Simulation summary

We ran DFT-PBEsol on orthorhombic Ni2Co5Cu (Cmmm) (in the unit cell of Pt2Co5Cu) and found that its electronic DOS in a window of about ±0.2 eV centered on the Fermi energy is 1.250 states/eV per atom, its electron spin polarization in an energy window around EF is -73.68 %, its largest on-site spin moment is 1.760 μB, its magneto-crystalline anisotropy energy per atom (positive values indicate an easy axis) is 0.037 meV/atom, its MAE per unit volume (positive for easy-axis anisotropy) is 0.506 MJ/m³ and its μ_orb of the most magnetic element is 0.094 μB.

We ran DFT (r2SCAN) on MgLa2SiO6 (R-3) (-3.6% biaxial strain in the (0001) plane, other dimensions held) (remark: doubtful) and found that its reciprocal of the direction-averaged inverse hole effective mass is 1.420 m_0.

We ran hybrid DFT (HSE06) on Al3BAs3Sb (Amm2) (-3% uniaxial strain along [001]) and found that its atomic volume is 21.5 Å3/atom.

When tetragonal ZnSc2GeN4 (I-42m) is calculated with hybrid DFT (HSE06), the calculated Eg (direct) is 4.073 eV.

When hexagonal SrAgSn (P-6m2) is calculated with r2SCAN+D3(BJ)-ATM (remark: doubtful), the average electron speed at the Fermi level is 8.773 10⁵ m/s.

When layered perovskite Sr2RuO4 (I4/mmm) (at p = 5 GPa) is calculated with DFT-PBEsol, the electronic DOS in a window of about ±0.2 eV centered on the Fermi energy is 0.453 states/eV per atom.

We ran DFT-PBEsol on cubic TaIr2 (Fd-3m) and found that its lowest ω_opt(Γ) (< 0 if imaginary) is -110.2 cm⁻¹.

We ran DFT-PBEsol on tetragonal ScZr4TiPb4 (P4/m) and found that its elastic constant C33 is 148.1 GPa, its elastic constant C44 is 72.76 GPa, its VRH Poisson's ratio is 0.275, its speed of sound (longitudinal, polycrystalline) is 4.282 km s⁻¹, its aggregate shear-wave velocity VS is 2.384 km s⁻¹ and its Debye characteristic temperature from elastic data is 278.4 K.

We ran r2SCAN+D4 on C10H8N2S2 (P21/c) (at 0.5 GPa) and found that its calculated Eg (direct) is 3.165 eV.

We ran DFT (r2SCAN) on monoclinic IrPTe (P2_1/c) (remark: doubtful: two programs disagree under PBEsol) and found that its CBM effective mass is 0.73 m_0.

When LuNbO4 (I41/a) (on the lattice of LuBiO4) is calculated with DSH+SOC, the calculated energy gap is 6.68 eV.

We ran DFT (LDA) on rhombohedral P (R-3m) (at p = 6 GPa) and found that its atomic volume is 16.6 Å3/atom. Experimentally, P (Cmce) at ambient pressure has a volume of 19.03 Å³/atom (293 K, diffraction).

When tetragonal NbCu3 (I4/mmm) is calculated with MACE-MPA-0 (machine-learned potential), the atomic volume is 13.6 Å3/atom.

We ran rev-vdW-DF2 on Ta5S8 (C2/m) (at 3 GPa) and found that its electronic DOS in a window of about ±0.4 eV centered on the Fermi energy is 0.347 states/eV per atom.

When rhombohedral Hf2Nb2WC5 (R3m) (-0.8% (0001) biaxial strain) is calculated with DFT (r2SCAN), the atomic volume is 11.4 Å3/atom.

We ran HSE06+D3 on monoclinic C22F14 (C2/m) (at p = 4 GPa) and found that its longest C bond length in the first coordination shell is 1.399 angstrom.

We ran HSEsol on rhombohedral CrRuIrGa (R3m) (+2% [1-100] uniaxial strain, lateral dimensions fixed) and found that its magnetization M is 0.00 Bohr magnetons per atom.

When rhombohedral BaAl2PbO6 (R-3) is calculated with N12, the lowest ω_opt(Γ) (< 0 if imaginary) is 71.89 cm⁻¹.

We ran r2SCAN+rVV10 on orthorhombic SnBr2 (Pnma) and found that its a is 8.566 angstrom, its cell parameter along the b axis is 4.187 angstrom, its cell length c is 10.45 angstrom, its density ρ is 4.936 g/cc, its average distance from each atom to its closest neighbor is 2.813 angstrom and its minimum distance from Sn to any other atom is 2.783 angstrom. When it is measured, a = 8.394, b = 4.237, c = 10.525 Å (X-ray powder diffraction, on the paper's own axes) and the density is 4.923 g/cm³.

We ran DD-r2SCANH on MgZnSSe (Pm) (-0.8% biaxial strain in the (001) plane) and found that its calculated Eg (direct) is 3.744 eV.

We ran DFT-PBEsol on tetragonal CaZrNb2O8 (I-4m2) and found that its median photon energy of the optical transitions is 7.424 eV.

When trigonal Y2NOCl (P3m1) is calculated with DFT-PBEsol, the lowest ω_opt(Γ) (< 0 if imaginary) is 116.1 cm⁻¹.

We ran hybrid DFT (HSE06) on monoclinic Ba5SnS6 (C2/m) and found that its formation energy per atom is -1.95 eV/atom.

When orthorhombic Cu2BiScSe4 (Amm2) is calculated with mBEEF, the reciprocal of the direction-averaged inverse hole effective mass is 0.622 m_0 and the median photon energy of the optical transitions is 3.032 eV.

When rhombohedral MgSc2S4 (R-3m) ([11-20], [1-100] shear strain component = +3.6%) is calculated with HSE06+D3(BJ), the calculated energy gap is 2.65 eV. Experiment gives unstrained MgSc2S4 (Fd-3m) a band gap of 3.0 eV (powder, 300 K, optical).

When VNi5 (F-43m) (on the lattice of TaNi5) is calculated with AM05, the electronic DOS in a window of about ±0.2 eV centered on the Fermi energy is 0.920 states/eV per atom.

When tetragonal Rb2ZnH4 (I4/mmm) is calculated with DFT (LDA), the CBM effective mass is 0.32 m_0.

When cubic perovskite KNbO3 is calculated with DFT-PBEsol (remark: doubtful), the reciprocal of the direction-averaged inverse hole effective mass is 1.449 m_0.

We ran DFT-PBEsol on SmOCl (R-3m) and found that its magnetization M is 1.67 Bohr magnetons per atom.

We ran DFT (r2SCAN) on orthorhombic AgInTeS (I2_12_12_1) and found that its a is 6.082 angstrom, its cell parameter along the b axis is 6.323 angstrom, its cell length c is 12.03 angstrom, its density ρ is 5.487 g/cc, its average distance from each atom to its closest neighbor is 2.600 angstrom and its minimum first-shell distance around Te is 2.777 angstrom.

When Gd3Si7 (Cmmm) is calculated with DFT-PBEsol, the density ρ is 5.988 g/cc, the average distance from each atom to its closest neighbor is 2.691 angstrom, the a is 3.820 angstrom, the cell parameter along the b axis is 24.95 angstrom, the cell length c is 3.889 angstrom and the average distance from the Si site to its 12 nearest neighbors is 3.041 angstrom.

We ran r2SCAN+rVV10 on rhombohedral Al4C3 (R-3m) and found that its reciprocal of the direction-averaged inverse hole effective mass is 0.750 m_0.